Task: estimate the DFT-PBEsol result for KNbO3 [P21/c].
Answer: volume 15.9 Å³/atom
Experimentally, KNbO3 (P4mm) has a volume of 12.98 Å³/atom (diffraction).

Q: What does r2SCAN+rVV10 give for SrCa3O2(O2)2 [P4/nmm]?
A: The volume is 13.2 Å³/atom.

Q: What does r2SCAN+rVV10 give for monoclinic CuGaSiTe$_2$Se$_2$ [C2, no. 5]?
A: The volume is 25.8 Å³/atom.

Task: estimate the DFT (r2SCAN) result for triclinic CsPd$_{14}$AgBS$_2$ [P1, no. 1].
Answer: volume 18.1 Å³/atom

Task: estimate the r2SCAN+rVV10 result for tetragonal Mg$_5$Al$_2$Te$_4$Se$_4$ [I-4m2, no. 119].
Answer: volume 29.9 Å³/atom

Task: estimate the r2SCANh result for Zn23GeMo8N32 [P1] (no spin).
Answer: volume 12.2 Å³/atom

Task: estimate the HSEsol result for monoclinic In$_3$SbS$_6$ [P2$_1$/m, no. 11].
Answer: volume 22.9 Å³/atom

Q: What does r2SCAN+rVV10 give for rhombohedral Ba$_8$Pt$_3$Bi$_3$ [R3, no. 146]?
A: The volume is 37.0 Å³/atom.

Task: estimate the DFT (r2SCAN) result for rhombohedral BaTi$_6$O$_{12}$ [R-3, no. 148].
Answer: volume 11.8 Å³/atom

Q: What does DFT (r2SCAN) give for Sc4PtSb4 [P-43m]?
A: The volume is 24.8 Å³/atom.

Q: What does r2SCAN+rVV10 give for tetragonal hafnium oxysulfide [P4/nmm, no. 129]?
A: The volume is 13.4 Å³/atom.

Q: What does DFT (r2SCAN) give for monoclinic pentasodium aluminate [P2$_1$/m, no. 11]?
A: The volume is 12.3 Å³/atom.
When Na5AlO4 (Pbca) is measured, the volume is 13.29 Å³/atom (diffraction).

Q: What does DFT (r2SCAN) give for monoclinic Mg$_2$Ti$_7$O$_{15}$ [P2$_1$/m, no. 11]?
A: The volume is 11.4 Å³/atom.

Task: estimate the r2SCAN+D4 result for trigonal Ac$_3$Ge$_2$C$_{12}$ [P-3m1, no. 164].
Answer: volume 15.4 Å³/atom

Q: What does r2SCAN+rVV10 give for tetragonal CsSc$_2$Sb$_2$ [I4/mmm, no. 139]?
A: The volume is 36.5 Å³/atom.

Q: What does r2SCAN+U+rVV10 give for orthorhombic copper nitrate [Fdd2, no. 43]?
A: The volume is 13.9 Å³/atom.
As measured, Cu(NO3)2 (Pmn21) has a volume of 12.92 Å³/atom (diffraction).

Task: estimate the r2SCAN+rVV10 result for tetragonal Sr$_2$MgHgP$_2$F$_2$ [P-4m2, no. 115].
Answer: volume 19.6 Å³/atom

Q: What does DFT (r2SCAN) give for TiAl4C4 [P-3m1]?
A: The volume is 11.1 Å³/atom.

Task: estimate the hybrid DFT (HSE06) result for trigonal silicon telluride [P-3, no. 147].
Answer: volume 41.0 Å³/atom

Q: What does r2SCAN+U give for BaFeO3 [R3m]?
A: The volume is 13.2 Å³/atom.
Experiment gives BaFeO3 (R3m) a volume of 13.08 Å³/atom (293 K, diffraction).

Task: estimate the DFT (r2SCAN) result for cubic Y$_6$Zr$_{21}$C$_{26}$ [Fm-3m, no. 225].
Answer: volume 13.9 Å³/atom

Task: estimate the DFT (r2SCAN) result for monoclinic ThSiPO$_2$N$_3$ [P2$_1$/c, no. 14].
Answer: volume 12.3 Å³/atom

Task: estimate the r2SCAN+rVV10 result for triclinic CsLi$_{11}$TaSb$_3$S$_{16}$ [P-1, no. 2].
Answer: volume 23.5 Å³/atom

Q: What does hybrid DFT (HSE06) give for orthorhombic iron(III) oxide [Imm2, no. 44]?
A: The volume is 16.1 Å³/atom.
Experiment gives Fe2O3 (R-3c) a volume of 10.04 Å³/atom (diffraction).

Q: What does DFT (r2SCAN) give for tetragonal Sc$_2$Tc [I4/mmm, no. 139]?
A: The volume is 20.1 Å³/atom.

Q: What does DFT (r2SCAN) give for MgWSiN4 [R3]?
A: The volume is 13.3 Å³/atom.

Task: estimate the r2SCAN+rVV10 result for Cs2PtAu2 [Cmce].
Answer: volume 29.4 Å³/atom

Q: What does r2SCAN+U give for monoclinic MgVSi$_2$O$_6$ [P2$_1$/c, no. 14]?
A: The volume is 10.7 Å³/atom.

Task: estimate the r2SCAN+rVV10 result for tetragonal ZnBe$_3$Te$_4$ [I-42m, no. 121].
Answer: volume 23.7 Å³/atom

Q: What does DFT (r2SCAN) give for rhombohedral CaAg$_2$(CO$_3$)$_2$ [R-3, no. 148]?
A: The volume is 12.5 Å³/atom.

Task: estimate the DFT (r2SCAN) result for hexagonal CaMg$_{34}$B$_{70}$ [P6/m, no. 175].
Answer: volume 9.6 Å³/atom

Q: What does DFT (r2SCAN) give for orthorhombic Al$_2$B$_7$C$_8$N$_3$ [Amm2, no. 38]?
A: The volume is 10.8 Å³/atom.